As1 B2 Sb1 in P-4m2 / DFT (PBE) / V/N: 16.1 A^3/atom
Ge1 Si3 in Imm2, +0.5% biaxial strain in the (010) plane / SevenNet-0 (machine-learned potential) / V/N: 21.4 A^3/atom
O8 Ti3 Zr1 in C222, -2.4% uniaxial strain along [001] / rigid-ion Morse (force field) / V/N: 12.1 A^3/atom
Cr8 K2 Na1 O17 in Cm / PBE+U / V/N: 12.5 A^3/atom
Co1 Cu1 Ni2 in C2/m, +1% biaxial strain in the (001) plane / EAM (force field) / V/N: 11.3 A^3/atom
rock-salt TiC, +2% biaxial strain in the (111) plane / MEAM (force field) / V/N: 11.1 A^3/atom [lab value: unstrained TiC (Fm-3m): volume = 10.13 Å³/atom (diffraction)]
Al1 Ga1 In2 O6 in P-6m2, -2.25% biaxial strain in the (0001) plane / DFT (PBEsol) / V/N: 10.9 A^3/atom
Pt4 Y3 in R-3 / PET-OMat-S (machine-learned potential) / V/N: 20.8 A^3/atom
Al1 Ga1 O3 in R-3 / DFT-LDA / V/N: 8.9 A^3/atom
In4 S1 Se1 Te2 in Fmm2, +2% biaxial strain in the (010) plane / DFT-LDA / V/N: 28.5 A^3/atom
Sb4S3Te3 in C2/m, +0.75% biaxial strain in the (100) plane / MACE-MPA-0+D3(BJ) (machine-learned potential) / V/N: 28.8 A^3/atom
R8 Si in R-3 / Tersoff (force field) / V/N: 18.2 A^3/atom [lab value: Si (Fd-3m): volume = 20.02 Å³/atom (298 K, diffraction)]